Calculated properties

formula  space group  system  functional  remark  result  expt.
PdCd2  P-3m1  -  GGA-PBEsol  -  bulk modulus 89 GPa  -
Ti2CuB2  No. 127  -  GGA-PBEsol  -  formation energy -0.6 eV/atom  -
WMoRu3Ag3  Amm2  -  HSE06  -  volume 15 Å³/atom  -
Li3H3I2ClBr3  No. 8  -  LDA  -  formation energy -1.3 eV/atom  -
HgMn3S2Te2  No. 160  -  r²SCAN  not the ground state  volume 28 Å³/atom  -
Mn2InGa2  No. 65  -  LDA  not the ground state  magnetic moment 1.2 μB/atom  -
PtZn2  P-3m1  -  CHGNet 0.3.0 (machine-learned potential)  -  volume 15 Å³/atom  -
AuAg2Sn2Sb  No. 166  -  rMS-RPBEl  -  volume 23 Å³/atom  -
cubic Cs2AgInCl6  -  -  GGA-PBEsol  without LO-TO splitting  highest zone-center phonon 276 cm-1  highest zone-centre phonon 298 cm⁻¹ (powder, Raman spectroscopy)
Sr2AuN  No. 166  -  mTASK  -  calculated smallest direct gap 1.216 eV  -
TiSb2Rh9  No. 164  -  PET-OMAD-S (machine-learned potential)  -  lowest optical phonon at the zone centre (negative if imaginary) 77.74 cm⁻¹  -
Ga2AlB3N2Sb4  No. 8  -  GGA-PBEsol  without LO-TO splitting  highest zone-center phonon 1157 cm-1  -
CaCuRuSi2  No. 119  -  MACE-MPA-0 (machine-learned potential)  -  lowest optical phonon at the zone centre (negative if imaginary) 133.3 cm⁻¹  -
W2RuNi  No. 123  -  r2SCAN+rVV10  -  density of states within about 0.2 eV of the Fermi level 0.516 states/eV per atom; mean Fermi velocity 5.350 10⁵ m/s  -
Mn2OsSi  Pmmm  on the lattice of Mn2FeSi  GGA-PBEsol  -  magnetic moment 0.5 μB/atom  -
Cs2Cd2SnTe4  No. 12  ε_[100] = -2%, uniaxial  GGA-PBEsol  -  lowest optical phonon at the zone centre (negative if imaginary) 35.43 cm⁻¹; mean electronic relative permittivity 8.357; long-wavelength refractive index (mean over directions) 2.891  -